Simulation summary

Co5Cu3Al8 in Pm-3m / r²SCAN / computed E_gap 0.00 eV
copper selenophosphate (Cu3PSe4) in I-42m / HSE06 / computed E_gap 0.95 eV [lab value: Cu3PSe4 (Pmn21): band gap = 1.35 eV (optical band gap)]
La6Sc4Ga5BO24 in I-4c2 / HSE06 / computed E_gap 4.50 eV
ZnBeSe2 in Pmc21 / HSE06 / computed E_gap 3.47 eV
PbTiGe4O12 in P-31m / HSE06 / computed E_gap 2.87 eV
AlSi3AsSe6 in R3m / HSE06 / computed E_gap 1.35 eV
Sn3O2F2 in Pbcn / HSE06 / computed E_gap 1.30 eV
BaCu2Te2 in Pnma / HSE06+D3 / computed E_gap 1.15 eV
Ag3TaO4 in C2/c / r²SCAN / computed E_gap 1.17 eV
Sr16ThHf15O48 in P-1 / r2SCAN0 / computed E_gap 6.85 eV
GdAg8Ga7O8S8 in P1 / HSE06 / computed E_gap 1.46 eV
TiSi6(BH4)4F24 in C2 / HSE06 / computed E_gap 4.72 eV